Calculated properties

- CsGdZnS3 in Cmcm: r2SCAN+rVV10 average volume per atom 27.1 Å^3/atom
- LaIrSi in P21/c: r2SCAN meta-GGA average volume per atom 21.8 Å^3/atom; vs measured: LaIrSi (P213): volume = 21.47 Å³/atom (diffraction)
- LaAg3Au in I4mm: r2SCAN meta-GGA average volume per atom 22.2 Å^3/atom
- Mg3IrAl3Ge2 in P-62m: r2SCAN meta-GGA average volume per atom 17.4 Å^3/atom